Computed values

With PET-MAD-S 1.6+D3(BJ) (machine-learned potential), we obtain for magnesium metagermanate (R-3) (at the lattice parameters of MgSnO3) a shear modulus (Hill average) of 66.09 GPa, a Young's modulus (Hill average) of 160.5 GPa, an elastic constant C11 of 226.7 GPa, an elastic constant C12 of 71.57 GPa, an elastic constant C13 of 15.17 GPa and an elastic constant C33 of 196.8 GPa.
Calculations on HfTiSe2Te2 (P2/m) with MACE-MPA-0 (machine-learned potential) yield a shear modulus (Hill average) of 10.95 GPa, a Young's modulus (Hill average) of 24.76 GPa, a Poisson's ratio (Hill average) of 0.130, a longitudinal speed of sound in a polycrystal of 2.034 km/s, a transverse speed of sound in a polycrystal of 1.327 km/s and an elastic Debye temperature of 141.8 K.
With GGA-PBEsol, we obtain for ordered Mg0.75Zn0.25O (P4/mmm) a shear modulus (Hill average) of 109.3 GPa, a Young's modulus (Hill average) of 269.1 GPa, an energy relative to the R-3m structure of -2.26 meV/atom, a Poisson's ratio (Hill average) of 0.231 and a longitudinal speed of sound in a polycrystal of 8.387 km/s.
Calculations on TiSi (Fm-3m) with PET-MAD-S 1.6 (machine-learned potential) yield a shear modulus (Hill average) of 39.61 GPa, a Young's modulus (Hill average) of 107.1 GPa, an energy relative to the Pnma structure of 324.8 meV/atom and a Poisson's ratio (Hill average) of 0.352. Measurements on TiSi (Pnma) find a Young's modulus of 264 GPa (polycrystal, nanoindentation at 50 mN).
With PET-OMat-S (machine-learned potential), we obtain for Pt2GeSi (Pmma) a shear modulus (Hill average) of 46.92 GPa and a Young's modulus (Hill average) of 127.9 GPa.
With GGA-PBE, we obtain for Ga2AlSbAs2 (I-4m2) a shear modulus (Hill average) of 35.51 GPa, a Young's modulus (Hill average) of 88.05 GPa, an elastic constant C11 of 111.1 GPa, an elastic constant C12 of 19.54 GPa, an elastic constant C13 of 39.57 GPa and an elastic constant C33 of 88.22 GPa.
Calculations on ordered In0.5Ga0.5Se0.5Te0.5 (R3m) with PET-OMAD-S+D3(BJ) (machine-learned potential) yield a shear modulus (Hill average) of 19.96 GPa, a Young's modulus (Hill average) of 50.22 GPa, an elastic constant C11 of 73.79 GPa, an elastic constant C12 of 24.48 GPa, an elastic constant C13 of 17.34 GPa and an elastic constant C33 of 51.92 GPa.
Calculations on simple cubic tin with PET-OMAD-S (machine-learned potential) yield a shear modulus (Hill average) of 15.22 GPa, a Young's modulus (Hill average) of 41.41 GPa, an elastic constant C11 of 120.1 GPa, an elastic constant C12 of 14.26 GPa, an elastic constant C44 of 4.25 GPa and a Poisson's ratio (Hill average) of 0.361. As measured, Sn (I41/amd) has a Poisson's ratio of 0.33 (293 K, annealed). As measured, Sn (β (tetragonal), I41/amd) has a shear modulus of 20.6 GPa. As measured, Sn (β, I41/amd) has a Young's modulus of 49.9 GPa (293 K).
Calculations on ordered Ta0.5Nb0.5P (Imm2) with MACE-MPA-0+D3(BJ) (machine-learned potential) yield a shear modulus (Hill average) of 134.5 GPa, a Young's modulus (Hill average) of 344.4 GPa, a Poisson's ratio (Hill average) of 0.280, a longitudinal speed of sound in a polycrystal of 6.896 km/s, a transverse speed of sound in a polycrystal of 3.809 km/s and an elastic Debye temperature of 511.9 K.
With PET-OMat-S (machine-learned potential), we obtain for K3Na3Au6As4 (Cm) a shear modulus (Hill average) of 5.70 GPa, a Young's modulus (Hill average) of 15.76 GPa, a Poisson's ratio (Hill average) of 0.383, a longitudinal speed of sound in a polycrystal of 2.150 km/s, a transverse speed of sound in a polycrystal of 0.938 km/s and an elastic Debye temperature of 105.5 K.
With PET-OMAD-S (machine-learned potential), we obtain for titanium mononitride (Fm-3m) (at the lattice parameters of ZrN) a shear modulus (Hill average) of 83.24 GPa, a Young's modulus (Hill average) of 197.3 GPa, an elastic constant C11 of 166.1 GPa, an elastic constant C12 of 73.52 GPa, an elastic constant C44 of 123.2 GPa and a Poisson's ratio (Hill average) of 0.185. In the lab, unstrained TiN (NaCl type, Fm-3m) shows a Young's modulus of 390 GPa. In the lab, unstrained TiN (cubic, Fm-3m) shows a shear modulus of 192 GPa and a Poisson's ratio of 0.19.
With LDA, we obtain for GaAl2Sb3 (P3m1) a shear modulus (Hill average) of 33.00 GPa, a Young's modulus (Hill average) of 82.85 GPa, an elastic constant C11 of 106.0 GPa, an elastic constant C12 of 34.73 GPa and an elastic constant C13 of 28.58 GPa.
Calculations on Sr2TiMnO6 (Fm-3m) with SevenNet-0 (machine-learned potential) (remark: not the ground state) yield a shear modulus (Hill average) of 81.54 GPa, a Young's modulus (Hill average) of 202.4 GPa, an elastic constant C11 of 232.3 GPa, an elastic constant C12 of 79.41 GPa, an elastic constant C44 of 85.15 GPa and a Poisson's ratio (Hill average) of 0.241.
With PET-MAD-S 1.6+D3(BJ) (machine-learned potential), we obtain for Na3LiS4 (P-3m1) (remark: doubtful: the cell is unstable against strain in DFT) a shear modulus (Hill average) of 13.88 GPa, a Young's modulus (Hill average) of 36.44 GPa, an elastic constant C11 of 63.56 GPa, an elastic constant C12 of 29.80 GPa, an elastic constant C13 of 10.18 GPa and an elastic constant C33 of 66.23 GPa.
With PET-MAD-S 1.6 (machine-learned potential), we obtain for ordered In0.8Al0.2P0.6Sb0.4 (R3m) a shear modulus (Hill average) of 26.00 GPa, a Young's modulus (Hill average) of 67.56 GPa, an elastic constant C11 of 90.56 GPa, an elastic constant C12 of 37.56 GPa, an elastic constant C13 of 34.05 GPa and an elastic constant C33 of 113.5 GPa.
Calculations on MnCoCuPb (F-43m) with MACE-MPA-0 (machine-learned potential) yield a shear modulus (Hill average) of 23.83 GPa, a Young's modulus (Hill average) of 67.13 GPa, an elastic constant C11 of 131.4 GPa, an elastic constant C12 of 117.7 GPa, an elastic constant C44 of 51.08 GPa and a Poisson's ratio (Hill average) of 0.408.